DFT results

At the r2SCAN level, trigonal MnFe3GeTe2Br2 (#156) (remark: the magnetic order is undecided) shows a maximum on-site magnetic moment of 4.56 μ_B, a spontaneous magnetization of 0.11 T, an absolute value of the spin polarization at EF of 50 % and a ferromagnetic stabilization energy relative to the lowest competing magnetic order of 0.0 meV per magnetic atom.

At the r2SCAN level, tetragonal UPt2Si2 (#129) shows a maximum on-site magnetic moment of 2.45 μ_B, a spontaneous magnetization of 0.00 T, an absolute value of the spin polarization at EF of 0.00 % and a ferromagnetic stabilization energy relative to the lowest competing magnetic order of -83 meV per magnetic atom. Experimentally, UPt2Si2 (P4/nmm) has an ordered moment of 1.93 μB (for U, the component along c, beside a modulation of 0.72 μB, at 2.3 K, by neutron diffraction, on a single crystal).

At the r2SCAN level, orthorhombic NaGdTiO4 (#57) shows a maximum on-site magnetic moment of 6.83 μ_B, a spontaneous magnetization of 0.00 T and a ferromagnetic stabilization energy relative to the lowest competing magnetic order of -3 meV per magnetic atom.

At the r2SCAN level, rhombohedral HfTa2Co9 (#166) shows a maximum on-site magnetic moment of 1.55 μ_B, a spontaneous magnetization of 0.53 T, an absolute value of the spin polarization at EF of 87 % and a ferromagnetic stabilization energy relative to the lowest competing magnetic order of 17 meV per magnetic atom.

At the r2SCAN+U level, CuMg6Ni11O18 (P1) shows a maximum on-site magnetic moment of 1.67 μ_B, a spontaneous magnetization of 0.00 T and a ferromagnetic stabilization energy relative to the lowest competing magnetic order of -75 meV per magnetic atom.

According to r2SCAN+rVV10, monoclinic Cs2MnSe2 (#10) has a maximum on-site magnetic moment of 4.19 μ_B, a spontaneous magnetization of 0.00 T and a ferromagnetic stabilization energy relative to the lowest competing magnetic order of -131 meV per magnetic atom.

According to r2SCAN+U, KMnW2O8 (P-1) has a maximum on-site magnetic moment of 3.32 μ_B, a spontaneous magnetization of 0.00 T and a ferromagnetic stabilization energy relative to the lowest competing magnetic order of -6 meV per magnetic atom.

At the r2SCAN+U level, monoclinic Al2Mo2O8(AsO4) (#15) (remark: the magnetic order is undecided) shows a maximum on-site magnetic moment of 0.19 μ_B, a spontaneous magnetization of 0.04 T and a ferromagnetic stabilization energy relative to the lowest competing magnetic order of 0.0 meV per magnetic atom.

According to r2SCAN+rVV10, CsHf3Te3 (P63/m) has a maximum on-site magnetic moment of 0.93 μ_B, a spontaneous magnetization of 0.00 T, an absolute value of the spin polarization at EF of 0.00 % and a ferromagnetic stabilization energy relative to the lowest competing magnetic order of -6 meV per magnetic atom.

At the r2SCAN level, Li15GdCO7 (Cm) (remark: the magnetic order is undecided) shows a maximum on-site magnetic moment of 6.86 μ_B, a spontaneous magnetization of 0.36 T and a ferromagnetic stabilization energy relative to the lowest competing magnetic order of 0.0 meV per magnetic atom.

According to r2SCAN, monoclinic Al24SnGe4TcO48 (#3) (remark: the magnetic order is undecided) has a maximum on-site magnetic moment of 1.70 μ_B, a spontaneous magnetization of 0.04 T and a ferromagnetic stabilization energy relative to the lowest competing magnetic order of 0.0 meV per magnetic atom.

At the r2SCAN+U level, monoclinic double perovskite Sr2CoWO6 shows a maximum on-site magnetic moment of 2.62 μ_B, a spontaneous magnetization of 0.00 T and a ferromagnetic stabilization energy relative to the lowest competing magnetic order of -8 meV per magnetic atom. In the lab, Sr2CoWO6 (P21/c) shows an ordered moment of 2.35 μB (powder, for Co, 4 K, neutron diffraction).